Simulation summary

Crystal  Symmetry  System  experiment  Theory  Remark  Result
2H-MoTe2  -  -  volume = 24.96 Å³/atom (diffraction)  rev-vdW-DF2  -  volume per atom 25 Å^3/atom
Co2Ni3Cu2  R3m  -  -  DFT-PBE  -  computed VBM–CBM gap 0.0 eV
InGaAl4N6  P3m1  biaxially strained by +1.5% in the (0001) plane, cell otherwise fixed  -  DFT-PBE  -  computed min. direct gap 1.546 eV
Fe3Mn5Pt8  Amm2  -  -  DFT-PBEsol  not the ground state  volumetric mass density 14.89 g cm⁻³; average nearest-neighbor distance ⟨dNN⟩ 2.665 Å; a-axis lattice constant 2.769 Å; cell parameter along the b axis 5.554 Å; c 29.05 Å; average distance from the Mn site to its 12 nearest neighbors 2.712 Å
LaSnAlTiO6  F-43m  -  -  DFT-PBEsol  doubtful  hole effective mass (harmonic mean over directions) 0.833 m₀
K3MgCo2F9  P4/mmm  -  -  PBE+U  -  total magnetic moment per atom 0.0 Bohr magnetons per atom
Ta3Nb4VN8  Cm  -  -  DFT-PBEsol  -  volume per atom 10 Å^3/atom
LuNaSSe  I41md  -  -  HSE06@PBE  -  computed min. direct gap 2.914 eV
Y2S3  -  isolated sheet  -  DFT-PBE  -  average nearest-neighbor distance ⟨dNN⟩ 2.686 Å; height difference Δz between the highest and lowest atoms 6.040 Å; a-axis lattice constant 4.019 Å; mean radius of the first coordination shell around the sulfur site 2.779 Å
ordered InSe0.5S0.5  P-6m2  -  -  PBE+D3(BJ)  -  computed min. direct gap 0.510 eV
Ruddlesden-Popper Sr2TiO4  I4/mmm  under 6 GPa pressure  Sr2TiO4 (Ruddlesden-Popper n=1 layered perovskite, tetragonal, I4/mmm) at ambient pressure: band gap = 3.33 eV (powder, UV-Vis diffuse reflectance)  DFT-PBEsol  -  computed VBM–CBM gap 2.0 eV
In2PSb  Cm  -1.5% biaxial strain in the (001) plane, other dimensions held  -  DFT (LDA)  -  average nearest-neighbor distance ⟨dNN⟩ 2.651 Å; minimum first-shell distance around P 2.628 Å; longest P bond length in the first coordination shell 2.758 Å
Sn2Pb3Si3  Pm  at 1.5 GPa  -  DFT-PBE  -  volume per atom 31 Å^3/atom
AlB5N6  Cm  -  -  LAK  -  hole effective mass (harmonic mean over directions) 0.989 m₀
Li7Ag2N3  R-3m  -  -  PBE0@PBE  -  computed VBM–CBM gap 2.2 eV
PtPdSi2  P21/m  uniaxial strain ε = -1.2% along [001]  -  PET-OMat-S (machine-learned potential)  -  E(ε) − E(0) 1.066 meV/atom; uniaxial tensile stress (negative in compression) -1.924 GPa
Sc3BSn  Pm-3m  -  -  MACE-MPA-0 (machine-learned potential)  -  isotropic aggregate VP 5.896 km/s; polycrystalline transverse sound velocity 3.737 km/s; elastic Debye temperature θD 451.2 K
ordered In0.5Ga0.5N  P3m1  uniaxial strain ε = +0.75% along [1-100]  -  GFN1-xTB (tight binding)  without LO-TO splitting  highest-frequency Γ mode without LO–TO splitting 464 cm-1
ordered Mg0.5Cd0.5Br2  -  isolated sheet  -  DFT-r2SCAN  -  E_f -1.5 eV per atom
CaHfAg2Sn4  P4/mmm  -  -  RPBE  doubtful: it includes the strain energy of another functional's geometry  E_f -0.2 eV per atom
GaSc3O6  R-3  -  -  DFT-PBE  -  elastic stiffness coefficient c33 195.2 GPa; elastic stiffness coefficient c44 63.66 GPa; Poisson's ratio νH in the Hill approximation 0.278; isotropic aggregate VP 7.561 km/s; polycrystalline transverse sound velocity 4.195 km/s; elastic Debye temperature θD 608.3 K
rock-salt LiCl  Fm-3m  -  LiCl (Fm-3m): highest zone-centre phonon = 201 cm⁻¹ (film, far-infrared transmission)  DFT-PBE  without LO-TO splitting  highest-frequency Γ mode without LO–TO splitting 168 cm-1
ordered Sn0.5Ge0.5O  I4mm  -  -  r²SCAN+rVV10  -  E_f -1.3 eV per atom
In2GaP3  Cm  biaxially strained by -1.5% in the (001) plane, cell otherwise fixed  -  GLLB-SC  -  computed min. direct gap 1.918 eV
WMoSe3Te  P3m1  biaxial ε∥ = -2.4%, (0001) plane  -  r²SCAN+D3(BJ)  -  lattice strain Δd/d0 of the (0001) planes 1.083 %
Na5NiSO2  P4/mmm  -1% biaxial strain in the (100) plane  unstrained Na5NiSO2 (P4/mmm): a = 4.582, c = 8.141 Å (diffraction)  DFT-PBEsol  -  c 7.913 Å; volumetric mass density 2.418 g cm⁻³; average nearest-neighbor distance ⟨dNN⟩ 2.174 Å; minimum first-shell distance around S 2.985 Å; longest S bond length in the first coordination shell 3.212 Å; lattice strain Δd/d0 of the (100) planes 0.439 %
GaAlAsSb  P3m1  -  -  SevenNet-l3i5 (machine-learned potential)  -  VRH shear modulus G 24.87 GPa; polycrystalline Young's modulus (Hill) 64.62 GPa; elastic stiffness coefficient c11 88.14 GPa; elastic stiffness coefficient c12 38.02 GPa; elastic stiffness coefficient c13 32.25 GPa; elastic stiffness coefficient c33 101.4 GPa
ordered Si0.75Sn0.25  P-4m2  biaxial ε∥ = -1.6%, (001) plane  -  DFT-r2SCAN  without LO-TO splitting  highest-frequency Γ mode without LO–TO splitting 472 cm-1
BeCd3S2Se2  P3m1  -  -  DFT-PBEsol  -  hole effective mass (harmonic mean over directions) 0.332 m₀
AlGa5Se6  -  sheet, +0.75% biaxial strain in its plane  -  HSE06@PBE  doubtful  CBM depth below vacuum 3.7 eV
InAlO3  -  isolated sheet, at the lattice parameters of GaAlO3  -  HSEsol  -  computed VBM–CBM gap 2.1 eV
Ta2O5  Cm  -  Ta2O5 (Pmmm): volume = 12.73 Å³/atom (diffraction)  MACE-MPA-0 (machine-learned potential)  -  volume per atom 13 Å^3/atom